r²SCAN, from the optical spectrum run on tetragonal TaSi2 (space group I4/mmm) finished: Drude plasma energy ħω_p = 5.85 eV; vs lab value: TaSi2 (P6222): plasma energy 2.6 eV (Drude fit to optical constants)
r²SCAN+rVV10, from the optical spectrum run on rhombohedral MgTi2B2O2 (space group R-3m) finished: Drude plasma energy ħω_p = 3.54 eV
r²SCAN, from the optical spectrum run on rhombohedral Ti2Al7C (space group R-3m) finished: Drude plasma energy ħω_p = 6.37 eV
r²SCAN, from the optical spectrum run on cubic Mg2AgGa (space group Fm-3m) finished: Drude plasma energy ħω_p = 7.68 eV
r²SCAN, from the optical spectrum run on 1T-NbSe2 (space group P-3m1) finished: Drude plasma energy ħω_p = 4.00 eV; vs lab value: NbSe2 (P63/mmc): plasma energy 2.71 eV (in the basal plane, conductivity sum rule to 8)
r²SCAN+rVV10, from the optical spectrum run on cubic Th2SbTe (space group Fm-3m) finished: Drude plasma energy ħω_p = 4.20 eV
PBEsol, from the optical spectrum run on tetragonal ScZrRh5P2 (space group P4/mmm), wavelength: 450, thickness: 10 finished: Drude plasma energy ħω_p = 3.47 eV
r²SCAN, from the optical spectrum run on trigonal Ca2N (space group P-3m1) finished: Drude plasma energy ħω_p = 2.87 eV; vs lab value: Ca2N (R-3m): plasma energy 2.78 eV (Drude-Lorentz fit to reflectivity)